First-principles data

## cadmium vanadium oxide (CdVO₃) (space group Cmmm)
PBEsol results
magnetic moment per atom: 0.20 μB/atom
measured: CdVO3 (Pnma): net moment 0.2 μB/atom (roughly, at 2 K, by SQUID magnetometry, on a polycrystal)